Calculated properties

crystal & symmetry & case & theory & remark & result & lab value \\
\hline
B2 AlPd & Pm-3m & biaxially strained by +2.4% in the (001) plane, cell otherwise fixed & DFT (PBEsol) & - & density of states within about 0.2 eV of the Fermi energy 0.326 states/eV per atom; average band velocity magnitude at EF 10.33 10⁵ m/s; strain energy per atom 16.47 meV per atom; ⟨σ∥⟩ (tension positive) 7.480 GPa & - \\
YCd2SbO6 & R3 & - & r2SCAN+D3(BJ) & - & softest optical mode frequency at q = 0 (negative if unstable) 90.02 cm-1; relative permittivity εr (electronic contribution, averaged over directions) 4.163; directionally averaged long-wavelength refractive index 2.040; signed birefringence (nε − nω) -0.055 & - \\
HgZn4Se2Te3 & R3m & - & Stillinger-Weber (force field) & without LO-TO splitting & highest-frequency Γ mode without LO–TO splitting 306 cm-1 & - \\
YHfIr2Al & I-4m2 & on the lattice of YTiIr2Al & r2SCAN meta-GGA & - & avg. NN distance rNN 2.657 Å; ⟨dNN⟩ (Hf site, 8-fold coordination) 2.701 Å & - \\
GaAlSe2 & Pnma & - & DFT (PBEsol) & - & E_form -0.59 eV atom⁻¹ & - \\
NbWS2Te2 & P-6m2 & on the lattice of TiWS2Te2 & r2SCAN+rVV10 & - & avg. NN distance rNN 2.606 Å; ⟨dNN⟩ (Nb site, 6-fold coordination) 2.502 Å & - \\
Ag2ZnSiS4 & Pmn21 & - & r2SCAN+D4 & - & calculated lowest direct band-gap energy E_dir 1.849 eV & Ag2ZnSiS4 (Pc): optical gap = 3.28 eV \\
D022 vanadium trialuminide & I4/mmm & biaxially strained by +1% in the (110) plane, cell otherwise fixed & DFT (PBEsol) & without LO-TO splitting & highest-frequency Γ mode without LO–TO splitting 391 cm-1 & - \\
SnLaN2I & P21/m & under 2 GPa pressure & DFT (PBEsol) & without LO-TO splitting & highest-frequency Γ mode without LO–TO splitting 675 cm-1 & - \\
TiMo2AlC2 & P63/mmc & - & LAK & - & V/N 12.4 Å³ per atom & - \\
Co4RhTi & F-43m & - & MACE-MPA-0 (machine-learned potential) & - & K0 206 GPa & - \\
GaMn5 & Cmmm & - & DFT (PBEsol) & - & softest optical mode frequency at q = 0 (negative if unstable) 180.5 cm-1 & - \\
Sn3C & Imm2 & - & mBEEF & - & density of states within about 0.2 eV of the Fermi energy 0.226 states/eV per atom & - \\
MoP & P-6m2 & +1% biaxial strain in the (0001) plane & r2SCAN meta-GGA & - & lattice strain Δd/d0 of the (0001) planes -0.575 % & - \\
Pb4GeS3Se2 & I4mm & - & optB88-vdW & - & E_form -0.63 eV atom⁻¹ & - \\
TiNi2Si2 & I4/mmm & - & HSEsol & - & density of states within about 0.2 eV of the Fermi energy 0.512 states/eV per atom & - \\
NbTiC2 & R3m & - & DFT (PBEsol) & - & E_form -0.58 eV atom⁻¹ & - \\
Cu2BeCl4 & I-42m & - & HSE06 hybrid DFT & without LO-TO splitting & highest-frequency Γ mode without LO–TO splitting 539 cm-1 & - \\
SnBaTeO6 & P-6c2 & - & HSE06 hybrid DFT & - & calculated lowest direct band-gap energy E_dir 4.741 eV & - \\
Mg2GeO4 & P-3m1 & - & r2SCAN+D3(BJ)-ATM & - & relative permittivity εr (electronic contribution, averaged over directions) 2.974; directionally averaged long-wavelength refractive index 1.725; signed birefringence (nε − nω) 0.063 & Mg2GeO4 (spinel, Fd-3m): refractive index = 1.768 (at 589 nm) \\
TiHfSi & Fmmm & - & PBEsol+DMFT & - & long-time d-shell moment in the paramagnet (maximum over sites) 0.093 Bohr magnetons; maximum equal-time d-shell moment 1.621 Bohr magnetons; QP mass enhancement 1.115 & - \\
Ga3B4P7 & I-4m2 & under 1.5 GPa pressure & r2SCAN meta-GGA & without LO-TO splitting & highest-frequency Γ mode without LO–TO splitting 726 cm-1 & - \\
YTiAg4 & Cmmm & - & r2SCAN meta-GGA & - & E_form -0.11 eV atom⁻¹ & - \\
Ga3CuP2Te2 & P-4m2 & - & r2SCAN meta-GGA & - & E_form -0.39 eV atom⁻¹ & - \\
CuMn2Si & P4/mmm & - & DFT (PBEsol) & - & mass density 7.240 g/cm^3; avg. NN distance rNN 2.528 Å; lattice parameter along the a axis 3.616 Å; c-axis length 3.534 Å; ⟨dNN⟩ (Cu site, 8-fold coordination) 2.528 Å & - \\
ScYAl2N4 & P2/m & - & DFT (PBEsol) & doubtful & conduction-band effective mass 0.34 m₀ & - \\
zinc-blende cadmium(II) selenide & F-43m & biaxially strained by +3% in the (111) plane, cell otherwise fixed & bond-order (force field) & - & strain energy per atom 17.88 meV per atom; ⟨σ∥⟩ (tension positive) 3.243 GPa & - \\
2H-ScCuO2 & P63/mmc & - & LDA+U & - & calculated lowest direct band-gap energy E_dir 2.918 eV & ScCuO2 (3-layer polytype, R-3m): optical gap = 3.88 eV (powder, UV-vis absorption spectra) \\
AgMo7 & P4/mmm & - & HSE06 hybrid DFT & - & density of states within about 0.2 eV of the Fermi energy 0.662 states/eV per atom & - \\
BiAlO3 & P4mm & at 5 GPa & HSE06 hybrid DFT & - & calculated lowest direct band-gap energy E_dir 3.765 eV & - \\
Ga3AgLi2O6 & C2/m & - & DFT (PBEsol) & doubtful & harmonic mean of the directional hole effective masses 1.610 m₀ & - \\
Si5C3 & R3m & - & r2SCAN+D3(BJ)-ATM & - & density of states within about 0.2 eV of the Fermi energy 0.152 states/eV per atom & - \\